At the r2SCAN level, ferroelectric orthorhombic zirconium dioxide shows a mean atomic volume of 11.4 Å³/atom. Experimentally, it has a volume of 11.28 Å³/atom (diffraction). According to PBEsol, ordered Mg₀.₅Cd₀.₅Te (No. 164) has an elastic modulus C33 of 90.41 GPa, an elastic modulus C44 of 10.32 GPa, a polycrystalline Poisson's ratio ν (Hill average) of 0.377, a longitudinal sound velocity v_l (polycrystalline) of 3.409 km s⁻¹, a speed of sound (shear waves, polycrystal) of 1.513 km s⁻¹ and a Debye temperature derived from elastic moduli of 170.3 K. At the HISS level, SnSSe (No. 160) shows a computed VBM–CBM gap of 0.00 eV. Experiment gives SnSSe (alloy, P-3m1) a band gap of 1.59 eV (nanostructure, diffuse reflectance). At the MACE-MPA-0 (machine-learned potential) level, CdSbO2Cl (C2/m) shows a mean atomic volume of 18.3 Å³/atom. At the HSE06 level, Ba2LuO3F (P4/nmm) shows a density ρ of 6.775 g cm⁻³, an average nearest-neighbor distance ⟨d_NN⟩ of 2.332 Å, an a of 4.313 Å, a unit-cell parameter c of 13.62 Å and a mean bond length between the Lu site and its 5 nearest neighbours of 2.169 Å. At the r2SCAN level, SiO2 (P21/c) (-2% biaxial strain in the (001) plane) (remark: doubtful; without LO-TO splitting) shows a highest-frequency Γ mode without LO–TO splitting of 1271 cm-1. Experiment gives unstrained SiO2 (rutile (stishovite), P42/mnm) a highest zone-centre phonon of 967 cm⁻¹ (Raman scattering). According to r2SCAN, Y₃CuO (No. 127) has a density ρ of 5.629 g cm⁻³, an average nearest-neighbor distance ⟨d_NN⟩ of 2.498 Å, an a of 6.519 Å, a unit-cell parameter c of 4.807 Å and a mean bond length between the Y site and its 2 nearest neighbours of 2.384 Å. According to PBEsol, Cd4S2SeTe (P3m1) (-1% uniaxial strain along [0001]) (remark: without LO-TO splitting) has a highest-frequency Γ mode without LO–TO splitting of 286 cm-1. According to PET-OMat-S (machine-learned potential), ReW3O12 (Im-3m) has a Voigt–Reuss–Hill shear modulus of 137.3 GPa, an E_Hill of 341.2 GPa, an elastic modulus C11 of 589.6 GPa, an elastic modulus C12 of 36.04 GPa, an elastic modulus C44 of 82.36 GPa and a polycrystalline Poisson's ratio ν (Hill average) of 0.242. According to PBEsol, BaLaFeSbO₆ (No. 8) has a mean atomic volume of 13.2 Å³/atom. At the PET-OMat-S (machine-learned potential) level, CsNaInBi (No. 160) shows a lowest optical phonon frequency at Γ (imaginary shown as negative) of 36.30 cm-1. At the r2SCAN level, PtPd₂NiGe₄ (No. 6) (uniaxial strain ∥ [001]: +3%) shows an a of 5.607 Å, a b-axis length of 3.555 Å, a unit-cell parameter c of 6.305 Å, a density ρ of 10.01 g cm⁻³, an average nearest-neighbor distance ⟨d_NN⟩ of 2.451 Å and a shortest Ge–neighbor distance in the first coordination shell of 2.425 Å. According to SevenNet-0 (machine-learned potential), YIrAgAl₅ (No. 12) (uniaxial strain ∥ [010]: +1%) has a mean atomic volume of 18.4 Å³/atom. At the r2SCAN+rVV10 level, C12H12N2Te2 (P-1) shows a hole effective mass m_h* harmonically averaged over directions of 1.259 m_e. At the HSE06 level, AuZrP₂ (No. 129) shows an electronic DOS in a window of about ±0.2 eV centered on the Fermi energy of 0.278 states/eV per atom. According to r2SCAN, Pb5Se2Te3 (Immm) has an E_form of -0.57 eV/atom. According to PBEsol, Na₂InBiI₆ (No. 146) (remark: doubtful) has an effective mass of electrons of 0.53 m_e. At the r2SCAN+rVV10 level, W₂TiMoTe₈ (No. 156) shows an E_form of -0.28 eV/atom. According to PBEsol, Sc₄Ag₂NiAl (No. 166) has an elastic modulus C33 of 175.2 GPa, an elastic modulus C44 of 33.13 GPa, a polycrystalline Poisson's ratio ν (Hill average) of 0.337, a longitudinal sound velocity v_l (polycrystalline) of 5.084 km s⁻¹, a speed of sound (shear waves, polycrystal) of 2.521 km s⁻¹ and a Debye temperature derived from elastic moduli of 319.9 K. At the MS-B86bl level, 3R-tantalum diselenide (8 GPa) shows an electronic DOS in a window of about ±0.2 eV centered on the Fermi energy of 0.727 states/eV per atom and a mean magnitude of the group velocity on the Fermi surface of 3.144 10⁵ m/s. At the PBEsol level, Cu₄BeZnGe₂Se₆Te₂ (No. 6) (+0.8% biaxial strain parallel to (001)) shows an energy difference ΔE with respect to the unstrained lattice of 0.973 meV per atom and a mean in-plane stress σ_∥ (positive = tensile) of 0.965 GPa. According to r2SCAN, RuIrO4 (Pmn21) has a longest O bond length in the first coordination shell of 1.999 Å. At the MACE-MPA-0 (machine-learned potential) level, Hf₃W₂C₂N₃ (No. 160) shows a lowest optical phonon frequency at Γ (imaginary shown as negative) of 53.55 cm-1. According to LDA, ZnAl₂SiN₄ (No. 121) (constrained to the ZnAl₂GeN₄ lattice) has a computed VBM–CBM gap of 3.31 eV. According to PBEsol+U, K₂ZrF₆ (potassium fluorozirconate) (No. 189) (constrained to the K₂UF₆ lattice) has a computed VBM–CBM gap of 6.41 eV. At the LAK level, Ti₂VSi₃ (No. 38) (-0.5% biaxial strain parallel to (010)) shows an electronic DOS in a window of about ±0.2 eV centered on the Fermi energy of 0.527 states/eV per atom. At the rVV10 level, C₈H₁₂ (No. 15) (remark: doubtful) shows a hole effective mass m_h* harmonically averaged over directions of 4.826 m_e. According to rev-vdW-DF2, HfNbSe₂Te₂ (No. 12) (+1% biaxial strain parallel to (100)) has a mean atomic volume of 26.0 Å³/atom. At the HSE06 level, LaPt (No. 194) shows an E_form of -1.25 eV/atom. As measured, LaPt (Cmcm) has a formation enthalpy of -199 kJ/mol, or -1.03 eV/atom (298 K, high temperature calorimetry). At the PBEsol level, X2-YSO (+0.5% biaxial strain parallel to (010)) shows an energy difference ΔE with respect to the unstrained lattice of 0.402 meV per atom and a mean in-plane stress σ_∥ (positive = tensile) of 1.263 GPa. According to r2SCAN, MoFeIrPb (R3m) (remark: doubtful) has an electronic DOS in a window of about ±0.4 eV centered on the Fermi energy of 0.697 states/eV per atom and a highest spin magnetic moment among all atomic sites of 3.146 Bohr magnetons. According to TASK, AuAlTiSe₄ (No. 82) has a hole effective mass m_h* harmonically averaged over directions of 1.460 m_e and a median energy of optical transitions of 3.748 eV.